DFT results

Experimentally, ZnS (zincblende, F-43m) has a band gap of 3.66 eV (300 K, direct). At the HSE06 level, 15R-ZnS (R3m) shows a calculated energy gap of 3.48 eV.
At the r²SCAN+rVV10 level, monoclinic Tl3BS3 (P2_1/m, #11) shows a G-modulus of 9 GPa and a Young's modulus E of 23 GPa.
According to r2SCAN, the (210) surface of AgHgSF (Pmma) (remark: perhaps lowered by a distortion) has a surface energy per unit area of 0.34 J/m^2.
At the HSE06 with spin-orbit coupling where it matters, at 300 K level, RhSbS (P213) shows a HSE06 electron DOS mass of 4.51 m_e.
At the HSE06+D3 level, rhombohedral Cu3TaTe3S (R3m, #160) shows a formation energy from the elements of -0.36 eV/atom.
At the r2SCAN level, the (310) surface of ScZr4N4 (I4/m) shows a surface energy per unit area of 1.59 J/m^2.
Measurements on Fe (Im-3m) find a volume of 11.78 Å³/atom (diffraction). According to r2SCAN, ferrite (Fe) has an average volume per atom of 11.8 Å^3/atom.
According to r2SCAN, tetragonal Nb2Cu (P4/nmm, #129) has an average volume per atom of 16.1 Å^3/atom.
According to r2SCAN, Hf3Ni3Sb4 (I-43d) has an average volume per atom of 18.5 Å^3/atom.
At the r²SCAN+rVV10 level, an orthorhombic Nb8Mo(0 1 0) slab (Fmmm, #69) shows a surface energy per unit area of 2.77 J/m^2.
According to PBEsol, orthorhombic Ca3LaGe2 (Pmc2_1, #26) has an average volume per atom of 27.5 Å^3/atom.
At the r2SCAN level, orthorhombic Gd2Ni2Pb (Cmmm, #65) shows a maximum local moment m_max of 7.09 μ_B, a magnetization of 0.00 T, a modulus of the electron spin polarization P(EF) of 0.00 % and a magnetic energy difference ΔE = E_other − EFM (lowest-energy other order) of -5 meV per magnetic atom.